At the DFT (PBEsol) level, Ni2PAs (P-6m2) shows a volume of 13 A^3/atom. At the DFT (PBE) level, thortveitite-type In$_{2}$Si$_{2}$O$_{7}$ shows a volume of 12 A^3/atom. Experiment gives In2Si2O7 (C2/m) a volume of 11.89 Å³/atom (300 K, diffraction). According to PBE+D3, ordered In$_{0.75}$Ga$_{0.25}$Te (P3m1) has a volume of 35 A^3/atom. At the DFT (PBE) level, LaGaO3 (Imma) (-1.5% uniaxial strain along [001]) shows a volume of 12 A^3/atom. In the lab, unstrained LaGaO3 (Pnma) shows a volume of 11.74 Å³/atom (diffraction). According to DFT (PBE), Sr$_{2}$TlAsI$_{2}$ (P$\bar{6}$m2) (+0.75% biaxial strain in the (0001) plane) has a volume of 39 A^3/atom. According to DFT (PBE), InGa$_{2}$Sb$_{3}$ (P3m1) has a volume of 32 A^3/atom. According to optB86b-vdW, Cd$_{2}$HgS$_{2}$Se (P3m1) (+1.6% biaxial strain in the (0001) plane) has a volume of 27 A^3/atom. At the SevenNet-0 (machine-learned potential) level, α-Si3N4 (P31c) shows a volume of 11 A^3/atom. When it is measured, the volume is 10.49 Å³/atom (diffraction). At the DFT (PBE) level, ordered PbHf$_{0.5}$Ti$_{0.5}$S$_{3}$ (Pmm2) (at 6 GPa) shows a volume of 22 A^3/atom. At the DFT (PBEsol) level, MgLa$_{2}$TiO$_{6}$ (P2$_{1}$/c) (-0.8% uniaxial strain along [100]) shows a volume of 12 A^3/atom. Experimentally, unstrained MgLa2TiO6 (P21/c) has a volume of 12.10 Å³/atom (diffraction). At the PET-MAD-S 1.6+D3(BJ) (machine-learned potential) level, ordered Sc$_{0.6}$In$_{0.2}$Al$_{0.2}$N (I4mm) shows a volume of 11 A^3/atom. At the PET-OMat-S+D3(BJ) (machine-learned potential) level, matlockite-type BiOCl (at 6 GPa) shows a volume of 17 A^3/atom. Experimentally, BiOCl (P4/nmm) at ambient pressure has a volume of 18.49 Å³/atom (293 K, diffraction).